DFT results

At the HSE06 level, Bi_Ca in monoclinic AlCaLiN₂ [P2₁/c] (1 out of 8) shows a theoretical largest Eg near the Fermi energy of 1.616 eV, a theoretical HOMO-LUMO energy gap ΔEHL of 1.075 eV, a total spin moment per cell of 1 Bohr magnetons and a max. atomic spin moment ms of 0.119 Bohr magnetons.

At the vdW-DF2 level, a (110) slab of cubic Co₂SiTi [Fm-3m] (4.0 Å thick film) (remark: doubtful: it includes the strain energy of another functional's geometry) shows a surface energy of 1.4 J m-2.

According to r2SCAN+SOC, a (001) slab of orthorhombic InSn [Pmmn] (13.4 Å thick film) has a surface energy of 0.3 J m-2.

According to PBEsol, orthorhombic CrMo [Cmmm] has a cell volume per atom of 13 Å³ per atom.

According to PBEsol, a (100) slab of Hf₄IrRu₃ (t_film ≈ 11 Å, surface ∥ parent {110}_cubic, outermost Ru → Fe) has a magnetization M of 0.1 Bohr magnetons per atom.

At the HSE06 level, a (11-20) slab of rhombohedral CaFNSr [R3m] (10.8 Å thick film) shows an E_vac − E_VBM of 3.0 eV.

At the HSE06 level, orthorhombic CdHg₃MgTe₅ [Imm2] shows a theoretical VBM–CBM gap of 0.8 eV.

At the DD-RSH-CAM level, monoclinic CGe₂Si₉ [Cm] shows a theoretical largest Eg near the Fermi energy of 0.879 eV and a theoretical HOMO-LUMO energy gap ΔEHL of 0.879 eV.

According to HSE06, Ge_Sb in a sheet of SbScSe₃ (1 out of 4) (remark: doubtful: it includes the strain energy of another functional's geometry) has a substitution energy of 0.5 eV.

According to HSE06, trigonal Cr₂InO₈Sc [P-3m1] has a 50th-percentile optical transition energy of 6.821 eV.

At the r2SCAN+rVV10 level, a (110) slab of tetragonal Cr₄FeNb₅ [P4/mmm] (4.3 Å thick film) shows an average DOS within approximately ±0.2 eV of the Fermi level of 0.823 states/eV per atom, a near-EF spin polarization of -16.55 % and a max. atomic spin moment ms of 2.565 Bohr magnetons.

At the HSE12s level, a (11-20) slab of rhombohedral CuGaLaPd [R3m] (4.3 Å thick film) (remark: doubtful: it includes the strain energy of another functional's geometry) shows a surface energy of 1.1 J m-2.

According to PET-OMAD-S (machine-learned potential), trigonal AlB₃In₂P₃Sb₃ [P31m] has a K0 of 78 GPa.

According to PET-OMat-S (machine-learned potential), tetragonal LaRuSn₃ [I4mm] has a Voigt–Reuss–Hill shear modulus of 24.07 GPa, a Young's modulus (Voigt–Reuss–Hill average) of 65.01 GPa, an elastic stiffness coefficient c11 of 102.4 GPa, an elastic stiffness coefficient c12 of 50.86 GPa, an elastic stiffness coefficient c13 of 58.95 GPa and an elastic stiffness coefficient c33 of 110.9 GPa.

At the HSE06 level, monoclinic CaLi₂Pb₂Y [C2/m] shows a cell volume per atom of 25 Å³ per atom.

At the r²SCAN level, a neutral Pt vacancy in Pt4InP [P4/mmm] (24-atom cell) shows a max. displacement of host atoms of 0.141 Å.

According to r²SCAN, V_Fe[0] in monoclinic BaF₈Fe₂ [C2] (pure-element reservoirs, 33-atom supercell) (remark: doubtful: the cell isn't fully relaxed) has a ΔEf of 10.0 eV.

At the GW (G0W0@r2SCAN) level, rhombohedral SSeSn [R3m] shows a theoretical largest Eg near the Fermi energy of 1.426 eV and a theoretical HOMO-LUMO energy gap ΔEHL of 1.426 eV. Experiment gives SSeSn (alloy, P-3m1) a band gap of 1.59 eV (nanostructure, diffuse reflectance).

At the HSE06 level, the (11-20) surface of HfNbWC3 [P3m1] (7.9 Å film) shows an average DOS within approximately ±0.2 eV of the Fermi level of 0.211 states/eV per atom.

At the HSEsol level, a (10-10) slab of trigonal AuCuSn₂ [P-3m1] (3.7 Å thick film) shows a theoretical VBM–CBM gap of 0.0 eV.

At the SevenNet-l3i5 (machine-learned potential) level, Liᵢ[0] in tetragonal OPd (O-rich environment, 32 atoms per supercell) shows a ΔEf of -0.9 eV.

According to HSE06, Ge_C[0] (next to 4 Ge) in triclinic C₂Ge₅Sn [P1] (32-atom host supercell) (remark: doubtful: the average over energy may be far from the value at the Fermi level itself, and can even change the other way) has an average DOS within approximately ±0.4 eV of the Fermi level of 0.010 states/eV per atom.

At the MVS level, Pt2Pd2SiGe [P4mm] shows an average DOS within approximately ±0.4 eV of the Fermi level of 0.196 states/eV per atom.

According to HSE06, orthorhombic CrN₄Ti₃ [Cmmm] (remark: doubtful) has a magnetization M of 0.2 Bohr magnetons per atom.

According to PBEsol, a (001) slab of tetragonal Co₄Ge₆Mg [I-42m] (12.9 Å thick film) has an average DOS within approximately ±0.2 eV of the Fermi level of 0.415 states/eV per atom.

At the PET-OMAD-S (machine-learned potential) level, Lu_La in tetragonal LaRh₂Ti₂ [I4/mmm] (1 out of 5) shows a substitution energy of 0.2 eV.

At the PBEsol level, 6H-SZn [P6₃mc] shows a theoretical largest Eg near the Fermi energy of 2.111 eV and a theoretical HOMO-LUMO energy gap ΔEHL of 2.111 eV. Measurements on it find a band gap of 3.84 eV (6H).

At the optB88-vdW level, a neutral Au-on-Mg antisite in MgAuIn [P-62m] (27-atom cell, from the pure elements) (remark: doubtful: it includes the strain energy of another functional's geometry) shows a ΔEf of 0.7 eV.

At the PBEsol level, Cu_Ge[0] (site 3 of 3) in tetragonal AuCa₂Cu₃Ge₄ [P-4m2] (pure-element reservoirs, 30-atom supercell) shows a ΔEf of 1.3 eV.

At the PET-OMat-S (machine-learned potential) level, trigonal Pd₂Pt₇ [P-31m] shows a ΔEf of 0.0 eV/atom.

According to r²SCAN, monoclinic Sb₃Se₂Te₂ [C2/m] has a ΔEf of -0.1 eV/atom.

According to optB86b-vdW, monoclinic Hf₂Se₃Te₃ [Pm] (remark: doubtful) has an average DOS within approximately ±0.4 eV of the Fermi level of 0.252 states/eV per atom.